Crystal; Symmetry; System; Functional; Remark; Result; experiment
In1 N4 Sc2 Y1; C2/m, monoclinic; V_N^{×} center (next to 1 In, 4 Sc and 1 Y), 32-atom supercell, referenced to the pure elements; HSE06; doubtful: it includes the strain energy of another functional's geometry; formation energy E_f 3.15 eV; -
C6 Nb3 Ta2 Ti3; Pm, monoclinic; -; rev-vdW-DF2; -; computed Eg 0.00 eV; -
Al3 Cu1 Y2; Cm, monoclinic; (010) surface plane, 11.1 Å thick film; PBEsol; doubtful; density of electronic states g(E) within roughly 0.2 eV on either side of the Fermi level 0.727 states/eV per atom; -
Ba1 Pd2 Sn2; P4/nmm, tetragonal; (100) surface plane, 4.7 Å thick film; HISS+SOC; -; E_vac − EF 3.65 eV; -
Ag1 Ru1 Sc4; P4/mmm, tetragonal; Os_Ru center, on 1 of 4 sublattice sites; HSE06; -; substitutional energy 0.38 eV; -
K2 Na2 S1 Se1; P4mm, tetragonal; -; HSE06; -; "computed largest gap near EF 3.206 eV; computed HOMO-LUMO gap 3.206 eV"; -
BaCu2Se2; Pnma; (001) surface, 16.0 Å film; HSE06; -; ionization energy 3.44 eV; -
Ba3 O7 Ta2; I4/mmm, tetragonal; V_Ta^{×} center, 24 atoms/cell; r²SCAN; -; "average nearest-neighbor outward relaxation at the defect site 0.180 Å; max. displacement of host atoms 0.369 Å"; -
B20 nickel monosilicide; -; Fe_Ni center, on 1 of 16 sublattice sites; rMS-RPBEl; doubtful: it includes the strain energy of another functional's geometry; substitutional energy -0.56 eV; -
Co1 Nb1 O6 Sr2; Fm-3m, cubic; Zn_Co center, on 1 of 4 sublattice sites; r²SCAN; doubtful: the cells may be in different spin or electronic states, so their differences needn't come from the stated change; total spin moment per cell 13 Bohr magnetons; -
orthorhombic CaVO3; -; (100) surface plane, 10.6 Å thick film; LDA; -; "density of electronic states g(E) within roughly 0.4 eV on either side of the Fermi level 0.315 states/eV per atom; near-EF spin polarization 39.50 %; largest on-site spin moment 1.119 Bohr magnetons"; -
WMoGe2Si2; Amm2; -; MVS; -; density of electronic states g(E) within roughly 0.4 eV on either side of the Fermi level 0.135 states/eV per atom; -
Cr1 Rh2 Te4; C2/m, monoclinic; (110) surface plane, 7.5 Å thick film; HISS; -; net spin moment 0.57 Bohr magnetons per atom; -
TaW2Mo8; C2/m; (001) surface, 5.9 Å film; optPBE-vdW; doubtful: it includes the strain energy of another functional's geometry; surface energy per unit area 3.38 J/m^2; -
Co3ZnGa2; P4/mmm; Al substituting for Co (next to 8 Ga), 1 in 12; r²SCAN; doubtful: it includes the strain energy of another functional's geometry; substitutional energy 0.74 eV; -
Mg1 O3 Zn2; P-3m1, trigonal; (10-10) surface plane, 10.4 Å thick film; TASK; -; computed Eg 0.82 eV; Mg1 O3 Zn2 (alloy, P63mc): band gap = 3.99 eV (film, optical transmission)
Sc4In3N7; Imm2; Al substituting for In (site 3 of 3), 1 in 6; r2SCAN+rVV10; -; substitutional energy -2.38 eV; -
platinum ditelluride (PtTe2); C2/m, monoclinic; isolated sheet, 3 monolayers; GAM; -; E_vac − EF 4.36 eV; PtTe2 (1T, P-3m1): work function = 4.65 eV (single crystal, (001) face, ultraviolet photoelectron spectroscopy)
Cu3 In1; I4/mmm, tetragonal; (100) surface plane, 3.8 Å thick film; BEEF-vdW; doubtful: it includes the strain energy of another functional's geometry; surface energy per unit area 0.95 J/m^2; -
Co2 Fe2 Pd1; I4/mmm, tetragonal; (101) surface plane, 10.9 Å thick film; r²SCAN; -; surface energy per unit area 2.29 J/m^2; -
P1 Sc3 Te1; P-1, triclinic; V_Sc^{×} center (site 1 of 3), 30-atom supercell, referenced to the pure elements; MACE-MPA-0 (machine-learned potential); -; formation energy E_f 1.42 eV; -
Ni2PtF8; C2/m; (001) surface, 12.5 Å film; PBEsol; not the ground state; ionization energy 6.69 eV; -
Au4 In3 Sb3; P3m1, trigonal; Cd_Au center (site 3 of 4), x_Cd = 8.33%; vdW-DF-cx; doubtful; density of electronic states g(E) within roughly 0.4 eV on either side of the Fermi level 0.368 states/eV per atom; -
Fe1 Ta1 Te2; P3m1, trigonal; isolated sheet, 3 monolayers; r2SCAN+rVV10; -; "density of electronic states g(E) within roughly 0.2 eV on either side of the Fermi level 0.217 states/eV per atom; near-EF spin polarization -85.31 %; largest on-site spin moment 1.472 Bohr magnetons"; -